DFT results

Calculations on BaCd2S3 (Cmmm) (at 1 GPa) with RPBE yield a cell volume per atom of 29.3 Å3/atom.
With DFT-PBEsol, we obtain for AlGaIn2As4 (Pmm2, no. 25) a cell volume per atom of 25.4 Å3/atom.
With DFT-PBE, we obtain for MoZrHf2O8 (Amm2, no. 38) a cell volume per atom of 11.0 Å3/atom.
With DFT-PBEsol, we obtain for Zr3HfSe8 (C2/m, no. 12) (uniaxial strain ∥ [100]: +2.4%) a cell volume per atom of 25.2 Å3/atom.
Calculations on CoAuSn2 (P-3m1) with DFT-PBE yield a cell volume per atom of 20.3 Å3/atom.
Calculations on GeSi3 (C2/m) (+0.75% uniaxial strain along [100]) with Tersoff (force field) yield a cell volume per atom of 20.7 Å3/atom.
Calculations on HfGeSiTe6 (P2) with MACE-MPA-0 (machine-learned potential) yield a cell volume per atom of 54.6 Å3/atom.
Calculations on LiNO3 (R-3c) with DFT (r2SCAN) yield a cell volume per atom of 9.3 Å3/atom.
With DFT-PBE, we obtain for zinc-blende InAs (F-43m, no. 216) a cell volume per atom of 29.6 Å3/atom. When it is measured, the volume is 27.79 Å³/atom (diffraction).
Calculations on Ga4CdZnSe8 (C2, no. 5) with PET-OMat-S+D3(BJ) (machine-learned potential) yield a cell volume per atom of 24.7 Å3/atom.
With DFT-PBE, we obtain for SnGeSi6 (Amm2) (-1.6% uniaxial strain along [010]) a cell volume per atom of 22.3 Å3/atom.
With EAM (force field), we obtain for Fe7Co (Im-3m) a cell volume per atom of 11.6 Å3/atom.
With PBE+D3, we obtain for SnSrO3 (R-3, no. 148) (uniaxial strain ∥ [0001]: -1%) a cell volume per atom of 15.2 Å3/atom. When unstrained SnSrO3 (Pnma) is measured, the volume is 13.07 Å³/atom (diffraction).
With DFT-PBE, we obtain for Pb4S3Se (R-3m, no. 166) (pressurized to 3 GPa) a cell volume per atom of 26.4 Å3/atom.
Calculations on Al4Te2SeS (Pm, no. 6) with MACE-MPA-0 (machine-learned potential) yield a cell volume per atom of 29.1 Å3/atom.
With PET-OMAD-S (machine-learned potential), we obtain for MoTiZr2N4 (I-4m2, no. 119) a cell volume per atom of 10.7 Å3/atom.
Calculations on BiInCo4 (P-6m2, no. 187) (pressurized to 3 GPa) with DFT-PBEsol yield a cell volume per atom of 13.7 Å3/atom.
Calculations on TaZrCN (R3m) with PET-MAD-S 1.6 (machine-learned potential) yield a cell volume per atom of 11.8 Å3/atom.
Calculations on Pb2TiSnO6 (Pmm2) (+1% uniaxial strain along [100]) with MACE-MPA-0 (machine-learned potential) yield a cell volume per atom of 13.8 Å3/atom.
With DFT-PBEsol, we obtain for SrBiSbO6 (P312) (at 5 GPa) a cell volume per atom of 14.4 Å3/atom.
With MACE-MPA-0+D3(BJ) (machine-learned potential), we obtain for SnGeSi2O8 (P2/m, no. 10) ((001) plane strained biaxially by -2.4%) a cell volume per atom of 9.2 Å3/atom.
Calculations on cuprite (Cu2O) (uniaxial strain ∥ [111]: +3%) with rigid-ion Morse (force field) yield a cell volume per atom of 13.0 Å3/atom. When unstrained Cu2O (Pn-3m) is measured, the volume is 12.97 Å³/atom (diffraction).
Calculations on MoGeSi (I4mm, no. 107) ((110) plane strained biaxially by +2.4%) with DFT-PBEsol yield a cell volume per atom of 14.6 Å3/atom.
With DFT (LDA), we obtain for SnCuO2 (P4mm, no. 99) a cell volume per atom of 14.7 Å3/atom.